Simulation summary

1. stannite-type CZGSe, sheared by +5.4% between the [001] and [100] axes: DFT-r2SCAN softest optical mode frequency at q = 0 (negative if unstable) 61.42 cm-1
2. dipotassium oxide (K₂O) [P4₂/mnm, tetragonal]: DFT-PBEsol ΔEf -1.0 eV/atom [expt.: K2O (Fm-3m): formation enthalpy = -361.5 kJ/mol (298 K)]
3. Ti₃CN₂ [I4/mmm, tetragonal]: vdW-DF-C09 DOS within ~0.2 eV of EF 0.350 states/eV per atom
4. intermetallic LaIr [P6₃/mmc, hexagonal]: HSEsol volume 24 Å3/atom
5. GaAl₂As₂Sb [Cm, monoclinic]: DFT-HSE06 calculated direct band gap 1.642 eV
6. Ga₅N₃As₂ [R3m, rhombohedral], at p = 5 GPa: DFT-PBEsol (remark: without LO-TO splitting) top zone-centre optical mode 650 cm-1
7. trinickel silicide (Ni₃Si) [Pm3̄m, cubic]: r2SCAN+rVV10 volume 10 Å3/atom
8. ZrNiGe half-Heusler, +1.5% (001) biaxial strain: MS2 calculated direct band gap 1.025 eV
9. diplatinum silicide (Pt₂Si) [Immm, orthorhombic], using the Cu₂Si cell parameters: DFT-r2SCAN DOS within ~0.2 eV of EF 0.519 states/eV per atom
10. WIr [P4/mmm]: DFT-r2SCAN volume 15 Å3/atom [expt.: WIr (Pmma): volume = 14.78 Å³/atom (diffraction)]
11. yttrium vanadium nitride YVN₂ [P6₃/mmc, hexagonal]: DFT-HSE06 elastic stiffness c33 590.6 GPa, elastic stiffness c44 149.6 GPa, Poisson's ratio (Voigt–Reuss–Hill average) 0.232, aggregate compressional wave velocity VP 8.351 km s⁻¹, polycrystalline shear wave velocity 4.932 km s⁻¹, θD^el 733.9 K
12. intermetallic NiZnAl₄ [I4₁/amd, tetragonal]: DFT-PBEsol volume 16 Å3/atom